{"formula": "HfTi3Co2Au2", "sg": "Cm", "case": "at 10 GPa", "xc": "r2SCAN", "unit cell dimension a [Å]": 10.69, "b [Å]": 8.442, "unit-cell parameter c [Å]": 5.982, "calculated density [g/cm^3]": 11.61, "mean nearest-neighbour distance [Å]": 2.440, "shortest Au–neighbor distance in the first coordination shell [Å]": 2.634}
{"formula": "HfSnPt₂S₈", "sg": "No. 10", "case": "(001) plane strained biaxially by +2%", "xc": "r2SCAN+rVV10", "maximum distance from Hf to its first-shell neighbors [Å]": 2.581, "out-of-plane strain ε⊥ for the (001) orientation [%]": -2.504}
{"formula": "Ir3Pt2Al5", "sg": "P4/mmm", "case": "+2% biaxial strain in the (001) plane", "xc": "r2SCAN", "out-of-plane strain ε⊥ for the (001) orientation [%]": -3.435}
{"formula": "Ni2W2Si3Ge", "sg": "P4mm", "xc": "PBEsol+DMFT", "calculated energy band gap [eV]": 0.00}
{"formula": "Ba₄AsCl₅", "sg": "No. 71", "xc": "LDA", "remark": "doubtful: it includes the strain energy of another functional's geometry", "formation enthalpy [eV atom⁻¹]": -2.35}
{"formula": "VMnCoNi", "sg": "No. 47", "xc": "LDA", "formation enthalpy [eV atom⁻¹]": -0.20}
{"formula": "ZnHgSSe", "sg": "No. 156", "case": "(101̄0) plane strained biaxially by -3%", "xc": "r2SCAN", "remark": "without LO-TO splitting", "ω_max(Γ) [cm⁻¹]": 314}
{"formula": "Mo₃Rh₂Cu₃", "sg": "No. 155", "xc": "r2SCAN", "unit cell dimension a [Å]": 7.184, "unit-cell parameter c [Å]": 7.447, "calculated density [g/cm^3]": 10.24, "mean nearest-neighbour distance [Å]": 2.520}
{"formula": "CaTiPb₂O₆", "sg": "No. 99", "case": "using the BaTiPb₂O₆ cell parameters", "xc": "r2SCAN", "electron effective mass m* [mₑ]": 0.33}
{"formula": "Mg₂Al₂Se₅", "sg": "No. 164", "xc": "SCAN+rVV10", "mh* (harmonic average over directions) [mₑ]": 0.685}
{"formula": "TeBiCl", "sg": "No. 156", "xc": "PBEsol+D3", "remark": "doubtful: it relaxed to a cell whose proportions differ from the given one's by over 8%", "calculated direct band gap [eV]": 0.998, "measured": "TeBiCl (P63mc): band gap = 0.77 eV (an absorption edge that doping may raise slightly, at 5 K, by infrared transmission, on thin flakes)"}
{"formula": "MnFe₃Ni₁₂", "sg": "No. 123", "xc": "r2SCAN", "net spin moment [Bohr magnetons per atom]": 1.35}